DFT results

## YP6 (Pm-3m)
DFT-LDA results
computed band gap: 0.00 eV

## fluorite-type barium chloride
revPBE+D3 results
Poisson's ratio (Hill average): 0.327
longitudinal speed of sound in a polycrystal: 3.523 km/s
transverse speed of sound in a polycrystal: 1.785 km/s
elastic Debye temperature: 183.8 K

## trigonal AlCNbO (P3m1)
GGA-PBEsol results
lowest optical phonon at the zone centre (negative if imaginary): 122.0 cm⁻¹

## tetragonal AlB₂N₂P (I4̄m2)
GGA-PBEsol results
computed band gap: 0.84 eV

## lithium fluoride (LiF), [001] axis strained uniaxially by +2%
PET-MAD-S 1.6 (machine-learned potential) results
mean lattice thermal conductivity at 300 K: 11.63 W/(m K)
lattice thermal conductivity across the c axis at 300 K: 12.14 W/(m K)
lattice thermal conductivity along the c axis at 300 K: 10.61 W/(m K)
mean lattice thermal conductivity at 300 K with a single isotope of each element: 11.71 W/(m K)
observed: unstrained LiF (Fm-3m): thermal conductivity = 10 W/(m K) (single crystal, 273 K), thermal conductivity = 14.2 W/(m K) (295 K, experimental value quoted from Sirdeshmukh's Alkali Halides handbook), thermal conductivity = 0.113 W/(cm K), or 11.3 W/(m K) (single crystal, at 273 or 293 K)

## CsCl-type CaPd (Pm3̄m)
PET-OMat-S (machine-learned potential) results
bulk modulus: 53 GPa

## tetragonal Ru₂Si₂Y (I4/mmm)
r²SCAN results
energy of formation: -0.98 eV per atom

## tetragonal N₄TaTi₂Zr (P4mm)
r²SCAN results
volume: 10.5 Å³ per atom

## rhombohedral N₃Sn (R3̄m)
PET-OMAD-S (machine-learned potential) results
lowest optical phonon at the zone centre (negative if imaginary): 102.0 cm⁻¹

## trigonal CaMg₂Sb₂ (P3̄m1), biaxially strained by -0.5% in the (0001) plane
mBJ results
mean electron mass: 0.35 electron masses

## tetragonal ordered Mg₀.₅Zn₀.₅O (P4/mmm)
AM05 results
hole mass (harmonic mean over directions): 0.738 m_e

## NaInS2 (C2/m)
GGA-PBEsol results
shear modulus (Hill average): 30.92 GPa
Young's modulus (Hill average): 77.24 GPa
Poisson's ratio (Hill average): 0.249
longitudinal speed of sound in a polycrystal: 4.783 km/s
transverse speed of sound in a polycrystal: 2.765 km/s
elastic Debye temperature: 332.6 K

## 2H-SnS2 (P-3m1), -1% biaxial strain in the (0001) plane
PET-OMAD-S+D3(BJ) (machine-learned potential) results
energy relative to the unstrained cell: 1.896 meV/atom
mean in-plane stress, positive in tension: -1.390 GPa

## niobium (Nb)
DFT-LDA results
density of states within about 0.2 eV of the Fermi level: 1.503 states/eV per atom
mean Fermi velocity: 5.705 10⁵ m/s

## hexagonal ordered Si₀.₅Ge₀.₅ (P6̄m2), +3.6% equibiaxial strain in (0001), other strain components zero
DFT-LDA results
energy relative to the unstrained cell: 34.22 meV/atom
mean in-plane stress, positive in tension: 6.803 GPa

## Pd (Fm-3m), -3% biaxial strain in the (001) plane, other dimensions held
GFN1-xTB (tight binding) results
energy relative to the unstrained cell: 27.04 meV/atom
mean in-plane stress, positive in tension: -10.59 GPa

## γ-magnesium orthosilicate, at a pressure of 7.5 GPa
vdW-DF-C09 results
mean electron mass: 0.39 electron masses

## orthorhombic Ca₂O₃Pd (Immm)
GGA-PBEsol results
volume: 12.9 Å³ per atom

## tetragonal Cu₂MoRu (P4/mmm)
DFT-LDA results
energy of formation: 0.28 eV per atom

## rock salt hafnium carbide (Fm3̄m)
GGA-PBEsol results
Poisson's ratio (Hill average): 0.200
longitudinal speed of sound in a polycrystal: 6.278 km/s
transverse speed of sound in a polycrystal: 3.844 km/s
elastic Debye temperature: 548.6 K
observed: Poisson's ratio = 0.18 (298 K), Debye temperature = 553 K (from elastic constants, per gram-atom of alloy)

## cubic titanium difluoride (TiF₂) (Fm3̄m)
GGA-PBEsol results
density: 4.311 g/cm³
mean distance to the nearest neighbour: 2.206 Å
lattice constant a: 5.096 Å
mean distance from the F site to its 10 nearest neighbours: 2.411 Å
observed: a = 5.156 Å (fluorite); TiF2 (phase not stated): density = 3.79 g/cm³ (powder, 298 K)

## zinc-blende BeSe (F-43m), -2.4% uniaxial strain along [110]
GGA-PBEsol results
bulk modulus: 84 GPa
observed: unstrained BeSe (zinc blende (B3), F-43m): bulk modulus = 92.2 GPa (powder, 300 K)

## perovskite potassium tantalate
GW (G₀W₀@PBE) results
computed smallest direct gap: 3.943 eV
observed: smallest direct gap = 4.15 eV (295 K, spectroscopic ellipsometry)

## Ti2AlN (P63/mmc), -0.5% biaxial strain in the (0001) plane
DFT-LDA results
computed band gap: 0.00 eV
observed: unstrained Ti2AlN (MAX phase, P63/mmc): band gap = 0 eV (a metal, no gap)